First-principles data

compound; space group; case; method; remark; result
Tm2Be2GeO7; P-421m; -; HSE06; 4f levels left out; computed band-gap energy 6.27 eV
ScTi2N2; C2/m; (11-2) surface; r2SCAN; -; surface energy σ 1.61 J m⁻²
SrSc4Si5O17; P2_1/m; -; r2SCAN; -; compression modulus 136 GPa
Cu8Ga7AlO16; C2/m; -; r2SCANh; -; computed band-gap energy 2.31 eV
SrMg7Hg8Zn16Se32; P-42m; -; HSEsol; -; E_f -0.85 eV per atom
Ti-Zn-Al compound Ti4ZnAl11; P4/mmm; (113) surface plane; r2SCAN; -; surface energy σ 1.35 J m⁻²
SrZrTe3 (strontium zirconium telluride); Pnma; -; r2SCAN+rVV10; -; "density 5.85 g/cm3; E_hull (compound itself excluded from the hull) 57 meV/atom; atomisation energy per atom 4.48 eV per atom; N(EF) 0.05 per eV per atom"
Cu8Mg16In7MoSe32; P1; -; r2SCAN+rVV10; -; "shear modulus G 16 GPa; tensile modulus 44 GPa"
In2AlN3; Imm2; -; r2SCAN+rVV10; -; "density 6.10 g/cm3; E_hull (compound itself excluded from the hull) 49 meV/atom; atomisation energy per atom 4.51 eV per atom"
Sr-Zn-Bi compound SrZnBi2; I4/mmm; (112) surface plane; PBEsol; -; surface energy σ 0.58 J m⁻²
ZnGa3ON3; P3m1; -; a hybrid's calculation of manganese's light (HSE06 ΔSCF on r2SCAN+U's structure, scaled to measurement); -; Eem(Mn²⁺) 2.292 eV
Cu2GeO3; Cc; Y-on-Ge substitution (Y_Ge); the study of a defect (r2SCAN, against HSE06's band edges, with one trapped carrier's self-interaction removed); -; energy of formation of the defect with the Fermi energy at the gap centre, in the growth limit that favours it 1.30 eV
(111)-oriented Cu3AsSe4 surface; I-42m; -; r2SCAN+rVV10; -; surface energy σ 0.48 J m⁻²
BaBi2O4 (barium bismuth oxide); C2/m; -; r2SCAN+rVV10; -; "shear modulus G 19 GPa; tensile modulus 46 GPa"
ordered Mg0.125Zn0.875Sn2O5; Fmm2; -; r2SCANh; -; "computed band-gap energy (incl. SOC) 2.67 eV; density 6.07 g/cm3; E_hull (compound itself excluded from the hull) 84 meV/atom"
BaCu2S2 (barium copper sulfide); I4/mmm; -; r2SCAN; -; magnetic moment per atom 0.00 Bohr magnetons per atom
PdV47N24 (palladium vanadium nitride); Cm; -; r2SCAN; -; "density 6.30 g/cm3; E_hull (compound itself excluded from the hull) 36 meV/atom; atomisation energy per atom 5.75 eV per atom; N(EF) 0.55 per eV per atom"
Li-Ca-Zn compound Li5Ca2Zn12; R-3m; -; r2SCAN+rVV10; -; "shear modulus G 34 GPa; tensile modulus 85 GPa"
molybdenum triboride (MoB3); R-3m; -; PBEsol; -; atomic volume 9.0 Å³/atom
ordered Hf0.125Ti0.875V2O7; R-3; -; r2SCAN; -; E_f -2.77 eV per atom
Ta-Al compound Ta3Al; Pm-3n; -; r2SCAN; -; atomic volume 17.3 Å³/atom
Ge4Se9; Pca2_1; Sb-on-Ge substitution (Sb_Ge); the study of a defect (r2SCAN+rVV10, along one configuration coordinate); -; "full width at half-maximum (FWHM) of the defect-related PL band at 300 K 0.40 eV; HR factor of the defect 28.7"
Cu2HgSnS4; I-42m; -; r2SCAN+rVV10; -; atomic volume 21.0 Å³/atom
Pb2Bi2Se5 (lead bismuth selenide); P-3m1; -; HSE06; -; computed band-gap energy 0.92 eV
stannic sulfide (SnS2); Fd-3m; As-on-S substitution (As_S); the study of a defect (r2SCAN, along one configuration coordinate); -; "full width at half-maximum (FWHM) of the defect-related PL band at 300 K 0.36 eV; HR factor of the defect 16.4"
PdPt15Si24; P3m1; -; r2SCAN; -; computed band-gap energy 0.00 eV
La-Cu compound La2Cu3; Cmcm; -; r2SCAN; -; atomic volume 22.4 Å³/atom
RbBa7Ru16O48 (rubidium barium ruthenium oxide); P-31m; -; r2SCAN; -; compression modulus 94 GPa
Li4HfTe4; I-42m; -; r2SCAN+rVV10; -; "shear modulus G 9 GPa; tensile modulus 24 GPa"
Ir3Si2 (iridium silicide); P-3m1; (01-11) surface plane; the study of adsorption in HSE06 (starting from r2SCAN's structures); -; "hybrid-DFT (HSE06) adsorption energy for *H -0.603 eV; energy of adsorption of CO from the Heyd–Scuseria–Ernzerhof (HSE06) functional -1.96 eV; HSE06 adsorption energy of H relative to that of CO 1.36 eV"
La-Pd-Ga compound La3Pd4Ga4; Immm; -; r2SCAN; -; "shear modulus G 21 GPa; tensile modulus 59 GPa"
SnS3 (tin sulfide); P2_1/m; (001) surface plane; r2SCAN+rVV10; about 0.3 eV more on a face of like energy; "EA (semi-local DFT) 4.35 eV; semilocal ionisation potential IP = E_vac − EV 4.94 eV"